{"formula": "famatinite-type AsCu₃Se₄", "case": "antimony on the selenium site (Sb_Se), 1 out of 16", "xc": "r2SCAN", "length of lattice vector a [Å]": 5.578, "lattice constant c [Å]": 11.14, "average bond length at the dopant site (4 nearest neighbors) [Å]": 2.550, "relative change in volume per atom [%]": 1.158}
{"formula": "CoSi₃₁", "sg": "R3", "case": "closely spaced impurity pair", "xc": "r2SCAN", "length of lattice vector a [Å]": 18.76, "lattice constant c [Å]": 11.30, "shortest Co···Co pair distance d_min [Å]": 2.258}
{"formula": "stannite CZGS", "sg": "I4̄2m", "case": "silicon on the copper site (Si_Cu), 1 out of 10", "xc": "r2SCAN", "length of lattice vector a [Å]": 5.335, "lattice constant c [Å]": 10.74, "average bond length at the dopant site (4 nearest neighbors) [Å]": 2.150, "relative change in volume per atom [%]": 3.195}
{"formula": "aluminium tetraoxycarbide", "sg": "Cmc2₁", "case": "niobium on the aluminum site (Nb_Al) (site 3 of 3), 6.25% Nb doping", "xc": "HSE06", "length of lattice vector a [Å]": 5.799, "lattice parameter b [Å]": 8.553, "lattice constant c [Å]": 9.200, "average bond length at the dopant site (4 nearest neighbors) [Å]": 2.050, "relative change in volume per atom [%]": 2.303}
{"formula": "AlCd₈S₂₄Zn₁₅", "sg": "P3m1", "xc": "r2SCAN", "length of lattice vector a [Å]": 7.837, "lattice constant c [Å]": 19.51}
{"formula": "γ-TiCu", "sg": "P4/nmm", "case": "Li substituting for Cu, 5% Li", "xc": "r2SCAN", "length of lattice vector a [Å]": 3.098, "lattice constant c [Å]": 5.896, "average bond length at the dopant site (9 nearest neighbors) [Å]": 2.614, "relative change in volume per atom [%]": 0.297}
{"formula": "fluorite-type samarium dihydride", "xc": "PBEsol", "length of lattice vector a [Å]": 5.452, "density [g cm⁻³]": 6.247, "average nearest-neighbour interatomic distance [Å]": 2.361, "separation of the closest pair of atoms [Å]": 2.361, "expt.": "a = 5.363 Å, density 6.52 g/cm³"}
{"formula": "CuBS2", "sg": "I-42d", "case": "C substituting for B, 1 in 10", "xc": "r2SCAN", "length of lattice vector a [Å]": 4.987, "lattice constant c [Å]": 9.077, "average bond length at the dopant site (4 nearest neighbors) [Å]": 1.992, "relative change in volume per atom [%]": 0.376}
{"formula": "CoPt₃", "sg": "I4/mmm", "case": "zinc on the cobalt site (Zn_Co), 1 out of 8", "xc": "PBEsol", "length of lattice vector a [Å]": 3.830, "lattice constant c [Å]": 7.710, "average bond length at the dopant site (12 nearest neighbors) [Å]": 2.734, "relative change in volume per atom [%]": 0.510}
{"formula": "Co₃FeGa₂", "sg": "P4/mmm", "case": "manganese on the iron site (Mn_Fe), 1 out of 4", "xc": "PBEsol", "length of lattice vector a [Å]": 2.844, "lattice constant c [Å]": 8.417, "average bond length at the dopant site (8 nearest neighbors) [Å]": 2.436, "relative change in volume per atom [%]": 0.070}
{"formula": "Li2HgBr4", "sg": "P-42m", "case": "Ga substituting for Hg, 1 in 4", "xc": "r2SCAN", "length of lattice vector a [Å]": 5.935, "lattice constant c [Å]": 5.797, "average bond length at the dopant site (4 nearest neighbors) [Å]": 2.369, "relative change in volume per atom [%]": 0.015}
{"formula": "Cs3RbCu2P2", "sg": "Pm", "xc": "r2SCAN", "length of lattice vector a [Å]": 6.349, "lattice parameter b [Å]": 6.251, "lattice constant c [Å]": 6.963}
{"formula": "GeInLa₃", "sg": "Fmmm", "xc": "r2SCAN", "length of lattice vector a [Å]": 7.437, "lattice parameter b [Å]": 9.667, "lattice constant c [Å]": 16.69, "density [g cm⁻³]": 6.690, "average nearest-neighbour interatomic distance [Å]": 3.118, "separation of the closest pair of atoms [Å]": 2.895}
{"formula": "PdRhY₂", "sg": "P4/mmm", "case": "nickel on the palladium site (Ni_Pd), 1 out of 8", "xc": "r2SCAN", "length of lattice vector a [Å]": 3.438, "lattice constant c [Å]": 6.955, "average bond length at the dopant site (8 nearest neighbors) [Å]": 2.984, "relative change in volume per atom [%]": -0.620}
{"formula": "ferroelectric orthorhombic hafnium dioxide", "case": "indium on the hafnium site (In_Hf), 1 out of 8", "xc": "r2SCAN", "length of lattice vector a [Å]": 5.233, "lattice parameter b [Å]": 5.067, "lattice constant c [Å]": 5.101, "average bond length at the dopant site (7 nearest neighbors) [Å]": 2.231, "relative change in volume per atom [%]": 1.308}
{"formula": "AlCa₂Ni₃Si₄", "sg": "P4̄m2", "xc": "r2SCAN", "length of lattice vector a [Å]": 3.949, "lattice constant c [Å]": 9.990}